Simulation summary

Task: estimate the HSE result for RbKAuAs (rubidium potassium gold arsenide) (#40) (at 3 gigapascals).
Answer: calculated band gap 1.6 eV

Q: What does LDA give for MgZn2WAs4 (I-42m)?
A: The calculated band gap is 0.0 eV.

Task: estimate the HSEsol result for LiZrSe2 (lithium zirconium selenide) (#164) (-0.75% uniaxial strain parallel to [0001]).
Answer: calculated band gap 0.0 eV

Task: estimate the N12 result for SnCu4GeS6 (#8) (+3% biaxial strain parallel to (100)).
Answer: calculated band gap 0.0 eV

Task: estimate the rMS-RPBEl result for LaPtSn (P-6m2) (-3.6% biaxial strain in the (11-20) plane).
Answer: calculated band gap 0.0 eV

Task: estimate the GGA-PBEsol result for SnMg4Se2Te3 (#160) (-2% biaxial strain parallel to (0001)).
Answer: calculated band gap 0.0 eV

When CuAlBr4 (P-42c) is measured, the optical gap is 4.39 eV (powder, diffuse reflectance onset).
Q: What does SCAN0 give for CuAlBr4 (copper aluminum bromide) (#82)?
A: The calculated band gap is 5.2 eV.

Q: What does HSE give for HfGeO4 (#31)?
A: The calculated band gap is 3.7 eV.